Simulation summary

In experiments on NaHS (rhombohedral, R-3m), the density is 1.79 g/cm³. Within PBE, NaHS in P2₁/m is found to have a mass density of 1.76 g/cm³, a signed distance to the hull of all other phases (positive above) of 21 meV/atom and an E_coh of 2.82 eV per atom.

Within PBE, VMo₄B₁₅ in P6̄m2 is found to have a formation enthalpy of -0.35 eV per atom.

Within r2SCAN+U+rVV10, FeRe2O8 in C2/m is found to have a calculated band gap Eg of 1.56 eV.

Within HSE06, Mg₂ZnWO₆ in R3 is found to have a calculated smallest direct gap of 4.73 eV and a mass density of 6.21 g/cm³.

HfMo₂Te₂O₁₂ in P4̄2₁c was studied in HSE06, where its calculated band gap Eg equals 4.13 eV.

Within r2SCAN+rVV10, BiBO₃ in P2₁ is found to have a B0 of 29 GPa.

FeS in R32 (u: 6.8, double counting: following, kelvin: 600) was studied in PBEsol+DMFT at 600 K with U = 6.8 eV, where its relative DMFT spectral weight of the magnetic ions at the poorer gap edge (taken as 0 for no gap or a gap set by a wide band) equals 0.0 %.

Within r2SCAN, Zr2Cu3Al in P63/mmc is found to have a net spin moment of 0.39 Bohr magnetons per atom.

Within r2SCAN, Ca2Pd4GeAs in Pmn21 is found to have a mass density of 7.34 g/cm³, an E_coh of 4.25 eV per atom and a DOS at EF of 0.302 per eV per atom.

Au₂InGa₂ in P6₃/mmc was studied in r2SCAN, where its shear elastic modulus equals 23 GPa and its modulus of elasticity in tension equals 65 GPa.

Within r2SCAN, Mn₃B in Cmcm is found to have a mass density of 6.77 g/cm³, a signed distance to the hull of all other phases (positive above) of 18 meV/atom, an E_coh of 4.19 eV per atom and a DOS at EF of 0.23 per eV per atom.

KHSO₄ in P2₁2₁2₁ was studied in r2SCAN, where its net spin moment equals 0.00 Bohr magnetons per atom.

WMoCl₄F₂ in Cm was studied in r2SCAN+rVV10, where its formation enthalpy equals -1.60 eV per atom.

Within r2SCAN, CsLaCd₃Te₅ in R3m is found to have a formation enthalpy of -1.03 eV per atom.

EuTl₂ in P6₃/mmc was studied in r2SCAN, where its B0 equals 38 GPa.

Within r2SCAN, RbCdTl₂P₃ in P4₂/mmc is found to have a mass density of 5.65 g/cm³, a signed distance to the hull of all other phases (positive above) of 181 meV/atom, an E_coh of 2.42 eV per atom and a DOS at EF of 0.00 per eV per atom.

TlLuTeSe in R3m was studied in r2SCAN+rVV10, where its mass density equals 8.03 g/cm³ and its E_coh equals 4.35 eV per atom.

Experimentally, LiBO2 (phase not stated) has a density of 2.18 g/cm³ (298 K, monoclinic). Within r2SCAN+rVV10, LiBO₂ in Pna2₁ is found to have a mass density of 2.90 g/cm³, a signed distance to the hull of all other phases (positive above) of -42 meV/atom and an E_coh of 6.01 eV per atom.

Within r2SCAN+U, MgMo₂O₄ in Fd3̄m is found to have a mass density of 5.49 g/cm³.

Within PBE, Na₄EuSi₂S₆ in C2/m is found to have a formation enthalpy of -1.20 eV per atom.

CuPN₂ in I4̄2d was studied in DD-RSH-CAM with spin-orbit coupling, where its calculated DD-RSH-CAM minimum direct gap minus fundamental gap equals 0.44 eV.

When AlPO4 (P3121) is measured, the volume is 12.86 Å³/atom (diffraction). Within r2SCAN, AlPO₄ in I23 is found to have a cell volume per atom of 23.8 Å³ per atom.

Li₂NiMnO₄ in Imma was studied in r2SCAN, where its cell volume per atom equals 8.5 Å³ per atom.

SeO₂ in Pm was studied in r2SCAN+rVV10, where its calculated smallest direct gap equals 3.42 eV.